Calculated properties

formula  symmetry  theory  remark  total (electronic + ionic) dielectric constant  experiment
Li₂RaSnSe₄  I-42m  DFT (PBEsol)  -  10.2  -
MgZnGaPN4  Pc  r2SCAN+D3(BJ)-ATM  -  9.1  -
KHgTlTe  F-43m  DFT (PBEsol)  doubtful  22.6  -
NaH₃Si₂O₆  Fdd2  DFT (PBEsol)  -  5.4  -
strontium yttrate  Cmcm  DFT (PBEsol)  -  19.1  SrY2O4 (Pnma): static permittivity = 15.4 (polycrystal, microwave measurement at 11 GHz)
ordered Li₂Te₀.₂₅S₀.₇₅  Pm-3m  DFT (PBEsol)  -  8.2  -
ordered Sc₀.₈₇₅Al₀.₁₂₅N  R-3m  r2SCAN+D3(BJ)  -  42.1  -
Fr₂ScAgCl₆  Fm-3m  DFT (PBEsol)  -  9.7  -
RbLiPbCl₆  P312  DFT (PBEsol)  -  6.6  -
Nb₄Co₄Si₃Ge  P-43m  DFT (PBEsol)  doubtful  33.6  -
Al₆AsN₅  P31m  DFT (PBEsol)  -  11.5  -
In₂Al₃P₃S₃  Pmm2  DFT (PBEsol)  -  13.2  -